At the DFT (r2SCAN) level, Al5As2PSe3 [Pmm2] shows a density of 3.54 g/cm³, an energy above competing phases of 6 meV/atom and a cohesive energy of 3.97 eV/atom. According to DFT (r2SCAN), Mn₃Pd₅ intermetallic [Cmmm] has a largest atomic moment of 4.17 μB, a magnetisation of 0.42 T, a size of the spin polarisation at Fermi level of 3.7 % and a lead of parallel spins over the best other order of -82 meV per magnetic atom. Measurements on it find an ordered moment of 4.2 μB (orthorhombic, powder, for Mn, one of two inequivalent Mn sites, neutron diffraction). According to HSE06, with r2SCAN's spin-orbit correction, lanthanum gallium selenide (LaGaSe₂) [Pm] has a theoretical band gap in the cell of 0.94 eV. According to r2SCAN+DMFT at 600 K with U = 5.1 eV, yttrium ruthenium oxide (Y₂Ru₂O₇) [Fd3̄m] (u: 5.1, double counting: following, bands: r2scan, kelvin: 600) has a magnetic ions' share of the states at the poorer edge of the gap by DMFT, taken as 0 if there is no gap or a wide band sets it of 0.00 %. According to HSE06+D3, cesium silver zirconium telluride (Cs₂Ag₂ZrTe₄) [C222] has a volume of 34.3 Å³/atom. As measured, it has a volume of 35.74 Å³/atom (diffraction). According to the RPA on the bulk modulus (on r2SCAN's orbitals), Zn3Al2S6 [R3] has a bulk modulus by the RPA of 53.2 GPa. At the DFT (r2SCAN) level, the (111) surface of Hf2MoSi2 [P4/mbm] shows a work function of 4.29 eV. According to DD-r2SCANH with spin-orbit coupling, Ga₂GeSe [I4̄2d] has a theoretical band gap of 1.21 eV. At the HSE06+D3 level, ilmenite SnTiO₃ shows a theoretical band gap of 1.72 eV. In the lab, it shows a band gap of 1.82 eV (powder, diffuse reflectance). At the DFT (r2SCAN) level, the (112̄2) facet of Mn5Si3-type Zr₅Si₃ shows a work function of 3.64 eV. At the hybrid DFT (HSE06) level, NaB₃H₈ [Pmn2₁] shows a theoretical least direct gap of 7.05 eV. According to DFT (r2SCAN), CsCl-type AlFe (nonmagnetic calculation) has a volume of 11.4 Å³/atom. In experiments on AlFe (Pm-3m), the volume is 12.32 Å³/atom (diffraction).